{"compound": "AlGa₂ScN₄", "space_group": "P-42m, #111", "method": "DFT (PBE)", "calculated band gap [eV]": 2.40}
{"compound": "YRbS₂", "space_group": "R-3m, #166", "method": "GW (G0W0 from PBE)", "calculated band gap [eV]": 3.86, "experiment": "YRbS2 (R-3m): band gap 4.04 eV (doped, band edge in photoluminescence excitation)"}
{"compound": "Ti₃Zr₃C₂N₄", "space_group": "Cm, #8", "system": "+1% uniaxial deformation along [010]", "method": "DFT (PBEsol)", "calculated band gap [eV]": 0.00}
{"compound": "PdPt₃GeSi₃", "space_group": "Pm, #6", "system": "+3% biaxial strain in (100), no Poisson relaxation", "method": "DFT (PBEsol)", "calculated band gap [eV]": 0.00}
{"compound": "Pb₃S₂Se", "space_group": "P-3m1, #164", "system": "+1.5% strain along [0001], no Poisson relaxation", "method": "DFT (PBEsol)", "calculated band gap [eV]": 0.15}
{"compound": "GeCSi₁₀", "space_group": "Cm, #8", "system": "+1.12% shear, axes [010] and [001]", "method": "GFN1-xTB (tight binding)", "calculated band gap [eV]": 0.18}
{"compound": "PtNiF₆", "space_group": "R-3, #148", "system": "(0001) plane strained biaxially by +0.75%", "method": "DFT-LDA", "calculated band gap [eV]": 0.73}
{"compound": "CdAs", "space_group": "Pbca, #61", "system": "(001) plane strained biaxially by +1.6%", "method": "WC", "remark": "doubtful: the gap is so narrow that the bands may be crossed or inverted", "calculated band gap [eV]": 0.03}